Lattice constant a, by material and method

NiAs-type VP: calculated: DFT (PBEsol) 3.085 Å; DFT (PBE) 3.137 Å; DFT-LDA 3.067 Å | measured: 3.18 Å (NiAs type); 3.178 Å (anti-NiAs type, 298 K)
anti-Th3P4-type Y4Sb3: calculated: r2SCAN meta-GGA 9.203 Å | measured: 9.05 Å (diffraction)
A15 Nb3Ga: calculated: r2SCAN meta-GGA 5.162 Å; DFT (PBE) 5.178 Å; DFT (PBEsol) 5.118 Å | measured: 5.181 Å (Cr3Ga type); 5.17 Å (A15); 5.171 Å (A15); 5.165 Å (A15)
pyrochlore Nd2Ir2O7: calculated: DFT (PBE) 10.41 Å | measured: 10.377 Å (295 K, powder XRD); 10.375 Å (pyrochlore, polycrystal, X-ray refinement)